Calculated properties

WTiO₅ (space group #38), biaxially strained by +3% in the (010) plane by MACE-MPA-0 (machine-learned potential) => volume 14.2 Å³ per atom
Si2CGe (space group P3m1), +2.4% uniaxial strain along [11-20] by PBEsol => lattice constant a 3.426 Å, lattice constant c 11.74 Å, density 3.851 g/cm³, mean distance to the nearest neighbour 2.054 Å, shortest distance from Si to its first shell of neighbours 1.894 Å, longest distance from Si to its first shell of neighbours 2.342 Å
CoNiAl2 (space group P4/mmm) by PBEsol => lowest optical phonon at the zone centre (negative if imaginary) 187.3 cm⁻¹
cubic perovskite ZrBaO₃, -2.4% axial strain in the [110] direction by PBE => calculated band gap 3.09 eV [experiment: unstrained ZrBaO3 (perovskite, Pm-3m): band gap = 5.0 eV (powder, optical spectroscopy)]
ordered TaAs₀.₅P₀.₅ (space group #44) by PBEsol => lattice constant a 3.350 Å, lattice constant b 3.391 Å, lattice constant c 11.45 Å, density 11.94 g/cm³, mean distance to the nearest neighbour 2.537 Å
CaZn₂AsBi (space group #156) by PET-OMAD-S (machine-learned potential) (remark: without LO-TO splitting) => top optical phonon 180 cm⁻¹
SnAl₂BaO₆ (space group #155), P = 7.5 GPa by MACE-MPA-0 (machine-learned potential) => volume 11.1 Å³ per atom
Ni₃WGeSi₃ (space group #6) by MACE-MPA-0 (machine-learned potential) (remark: doubtful: it relaxed to a cell whose proportions differ from the given one's by over 8%) => energy of formation -0.29 eV per atom